When AgNCO (P21/m) is measured, the volume is 14.89 Å³/atom (diffraction). r2SCAN+D3(BJ) predicts that AgNCO (space group No. 11) has a volume of 14.2 Å³ per atom.
PET-OMat-S (machine-learned potential) predicts that HgMg₃Te₄ (space group No. 8) has a volume of 35.1 Å³ per atom.
PET-MAD-S 1.6 (machine-learned potential) gives Ga₂Al₃As₃Sb₂ (space group No. 119) a volume of 25.4 Å³ per atom.
r2SCAN gives Sr4Cu4Bi3Sb (space group Imm2) a volume of 27.3 Å³ per atom.
PBEsol predicts that MgHg₃S₄ (space group No. 215) has a volume of 24.7 Å³ per atom.
SevenNet-l3i5 (machine-learned potential) gives LiBaBiICl₅ (space group No. 1) a volume of 32.7 Å³ per atom.
r2SCAN gives Cd₂Hg₄Se₃S₃ (space group No. 1) a volume of 27.6 Å³ per atom.
r2SCAN predicts that Ba4MgIn (space group P4/mmm) has a volume of 49.2 Å³ per atom.
r2SCAN+D3(BJ) gives Pt₃Se₄Te₂ (space group No. 8) a volume of 22.0 Å³ per atom.
HSE06 gives CaRh3Ge2 (space group P6/mmm) a volume of 17.0 Å³ per atom.
MACE-MPA-0 (machine-learned potential) gives Ba₄CuAgAu₈Sb₆ (space group No. 121) a volume of 26.4 Å³ per atom.
HSE06 predicts that Ca₅Ir₃S₉O₃ (space group No. 189) (remark: doubtful) has a volume of 20.2 Å³ per atom.
TPSS gives Cs2Au4AsP (space group Amm2) a volume of 33.8 Å³ per atom.
r2SCAN gives B₃InSb₃As (space group No. 25) a volume of 20.5 Å³ per atom.
optB88-vdW predicts that Ti2B (space group C2/m) has a volume of 13.0 Å³ per atom.
r2SCAN+SOC predicts that Ti₂GaC (space group No. 166) has a volume of 13.6 Å³ per atom.
PBEsol predicts that CaBiAsO₆ (space group No. 149) has a volume of 13.2 Å³ per atom.
PBEsol predicts that PrMn₂Ge₂ (space group No. 139) has a volume of 16.5 Å³ per atom.
Measurements on TiO2 (P42/mnm) find a volume of 10.41 Å³/atom (diffraction). PBE0 gives rutile TiO₂ a volume of 10.3 Å³ per atom.
PBEsol gives NbPdSi (space group Pnma) a volume of 14.8 Å³ per atom.
PET-OMAD-S (machine-learned potential) predicts that Mg₂InBi (space group No. 59) has a volume of 24.6 Å³ per atom.
r2SCAN predicts that Zr2TaGe2 (space group P4/mbm) has a volume of 18.4 Å³ per atom.
r2SCAN+D3(BJ)-ATM gives Ag3ZnIn3 (space group P63/mmc) a volume of 20.1 Å³ per atom.
PET-MAD-S 1.6 (machine-learned potential) predicts that Pd3Ag4 (space group Immm) has a volume of 16.3 Å³ per atom.